Computed values

compound  space group  observed  theory  result
Au  Fm-3m  shear modulus = 28 GPa (fcc, polycrystal), Young's modulus = 78 GPa (isotropic), C11 = 186 GPa (fcc), C12 = 163.8 GPa (fcc, single crystal, 298 K, adiabatic), C44 = 42 GPa (fcc, 298 K), Poisson's ratio = 0.44 (polycrystal, 295 K)  PET-OMAD-S (machine-learned potential)  shear modulus (Hill average) 17.57 GPa; Young's modulus (Hill average) 50.86 GPa; elastic constant C11 176.6 GPa; elastic constant C12 152.9 GPa; elastic constant C44 22.94 GPa; Poisson's ratio (Hill average) 0.447
NbTa2Mo6  P-31m  -  PET-OMat-S (machine-learned potential)  shear modulus (Hill average) 85.59 GPa; Young's modulus (Hill average) 228.4 GPa; elastic constant C11 342.9 GPa; elastic constant C12 170.3 GPa; elastic constant C13 183.5 GPa; elastic constant C33 306.2 GPa
Al6PAs5  C222  -  GFN1-xTB (tight binding)  shear modulus (Hill average) 29.28 GPa; Young's modulus (Hill average) 76.77 GPa; Poisson's ratio (Hill average) 0.311; Vickers hardness (empirical estimate) 4.421 GPa; longitudinal speed of sound in a polycrystal 5.419 km/s; transverse speed of sound in a polycrystal 2.838 km/s
LiScSSe  Cc  -  PET-OMat-S (machine-learned potential)  shear modulus (Hill average) 9.52 GPa; Young's modulus (Hill average) 26.06 GPa; highest zone-centre vibration of the computed cell 339.8 cm⁻¹; Poisson's ratio (Hill average) 0.368; longitudinal speed of sound in a polycrystal 4.107 km/s; transverse speed of sound in a polycrystal 1.875 km/s
CaMg5Sb4  P-3m1  -  GGA-PBEsol  shear modulus (Hill average) 21.74 GPa; Young's modulus (Hill average) 55.99 GPa; elastic constant C11 77.82 GPa; elastic constant C12 36.15 GPa; elastic constant C13 23.57 GPa
YMoN3  Ama2  -  PET-OMat-S (machine-learned potential)  shear modulus (Hill average) 55.58 GPa; Young's modulus (Hill average) 146.2 GPa; Poisson's ratio (Hill average) 0.315; longitudinal speed of sound in a polycrystal 6.353 km/s; transverse speed of sound in a polycrystal 3.302 km/s; elastic Debye temperature 448.3 K
TiNb3CN3  Pm-3m  -  SevenNet-l3i5 (machine-learned potential)  shear modulus (Hill average) 105.2 GPa; Young's modulus (Hill average) 282.6 GPa; elastic constant C11 527.6 GPa; elastic constant C12 185.3 GPa; elastic constant C44 75.16 GPa; Poisson's ratio (Hill average) 0.343
BaYAu2  P4/mmm  -  PET-OMat-S (machine-learned potential)  shear modulus (Hill average) 17.47 GPa; Young's modulus (Hill average) 46.82 GPa; elastic constant C11 76.45 GPa; elastic constant C12 36.32 GPa; elastic constant C13 32.68 GPa; elastic constant C33 83.32 GPa